First-principles data

Pt4Pd4Bi in I4/mmm, (100) surface, 12.7 Å film | r2SCAN | calculated band gap: 0.00 eV
tetragonal NbCu4 in I4/m, #87 | EV93 | calculated band gap: 0.00 eV
NbVO5 in P21/m, (010) surface, 7.4 Å film | HISS | calculated band gap: 4.16 eV
orthorhombic Hf2TaMoSi2 in Pmn21, #31 | LDA | calculated band gap: 0.00 eV
tetragonal NaAgC2 in P4/mmm, #123, (110) surface, 15.8 Å film | PBEsol+D3 | calculated band gap: 1.49 eV
tetragonal LaGaAl3 in I4mm, #107, (100) surface, 8.5 Å film | r2SCAN+rVV10+SOC | calculated band gap: 0.00 eV
tetragonal TaP in I41md, #109, (100) surface, 8.3 Å film | r2SCAN+SOC | calculated band gap: 0.00 eV [lab value: bulk TaP (I41md): band gap = 0 eV (metallic, no gap)]
CaRhSn2 in Cmcm, (001) surface, 14.9 Å film | PBEsol | calculated band gap: 0.00 eV